{"formula": "SbS2", "sg": "C2/c", "xc": "HSE06@PBE", "calculated band gap [eV]": 0.93}
{"formula": "AgCrS2", "sg": "No. 160", "case": "ε_biax = -3% in the (0001) plane", "xc": "GGA-PBEsol", "calculated band gap [eV]": 0.17}
{"formula": "beta-GaAlO3", "sg": "No. 12", "case": "+3.6% equibiaxial strain in (010), other strain components zero", "xc": "HSE06@PBE", "calculated band gap [eV]": 4.22, "expt.": "GaAlO3 (alloy, R-3c): band gap = 6.45 eV (film, XPS energy-loss onset)"}
{"formula": "W2SeTe3", "sg": "P3m1", "xc": "HSE06@PBE", "calculated band gap [eV]": 1.16}